Computed values

formula & space group & system & method & remark & result & expt. \\
\hline
rock-salt potassium bromide & - & - & r2SCAN meta-GGA & - & volume 35.7 Å³ per atom & volume = 35.94 Å³/atom (diffraction) \\
monoclinic GaBNP & C2/m, monoclinic & - & r2SCAN meta-GGA & doubtful & hole mass (harmonic mean over directions) 0.451 m_e & - \\
Zr3In2Ga & P4/mmm & -0.75% uniaxial strain along [100] & optB86b-vdW & - & density of states within about 0.2 eV of the Fermi level 0.733 states/eV per atom & - \\
monoclinic Pb$_{2}$Cd$_{2}$SSe$_{3}$ & Cm, monoclinic & at 1.5 GPa & GLLB-SC & - & hole mass (harmonic mean over directions) 0.516 m_e & - \\
orthorhombic V$_{2}$W$_{3}$O$_{12}$ & Pbcn, orthorhombic & - & DFT (PBEsol) & - & density of states within about 0.4 eV of the Fermi level 0.334 states/eV per atom; spin polarisation near the Fermi level 97.71 %; shear modulus (Hill average) 33.70 GPa; Young's modulus (Hill average) 86.07 GPa; largest spin moment on one atom 1.405 μB; Poisson's ratio (Hill average) 0.277 & - \\
orthorhombic Y$_{2}$HfO$_{5}$ & Cmcm, orthorhombic & +2.4% biaxial strain in the (001) plane & PBE0@PBE & - & calculated smallest direct gap 6.512 eV & - \\
tetragonal Mg$_{5}$Pd$_{4}$Pt & P4/mmm, tetragonal & +1.12% shear strain between [100] and [001] & r2SCAN meta-GGA & - & mean distance to the nearest neighbour 2.715 Å; shortest distance from Pd to its first shell of neighbours 2.714 Å; longest distance from Pd to its first shell of neighbours 3.374 Å & - \\
tetragonal Pt$_{2}$TeSe & P4/mmm, tetragonal & - & sX-LDA & - & density of states within about 0.2 eV of the Fermi level 0.403 states/eV per atom; mean Fermi velocity 13.21 10⁵ m/s & - \\
trigonal Pt$_{2}$Pb$_{3}$ & P$\bar{3}$m1, trigonal & on the lattice of Pt2In3 & PET-OMat-S (machine-learned potential) & - & elastic constant C11 174.9 GPa; elastic constant C12 176.9 GPa; elastic constant C13 161.1 GPa; elastic constant C33 219.9 GPa; elastic constant C44 24.93 GPa & - \\
YSc2InC & P4/mmm & - & r²SCAN-L & - & density of states within about 0.2 eV of the Fermi level 0.160 states/eV per atom & - \\
orthorhombic Y$_{3}$AgPd$_{2}$Si$_{2}$Ge & Amm2, orthorhombic & - & r2SCAN meta-GGA & - & volume 19.4 Å³ per atom & - \\
corundum-type vanadium trioxide & - & +1.12% shear strain between [0001] and [11-20] & r2SCAN meta-GGA & - & magnetic moment 0.80 μB per atom & - \\
KNbO3 & Pm-3m & - & DFT (PBEsol) & - & median energy of the optical transitions 5.082 eV & - \\
AgAlGeSe4 & I-4 & - & HSEsol & - & volume 24.4 Å³ per atom & - \\
triclinic Sc$_{2}$HfZr$_{2}$Co$_{2}$ & P1, triclinic & +2% uniaxial strain along [100], other dimensions held & r2SCAN meta-GGA & - & mean distance to the nearest neighbour 2.587 Å; shortest distance from Zr to its first shell of neighbours 2.520 Å; longest distance from Zr to its first shell of neighbours 2.796 Å & - \\
FrKGaAgCl6 & F-43m & - & r2SCAN meta-GGA & doubtful & hole mass (harmonic mean over directions) 0.725 m_e & - \\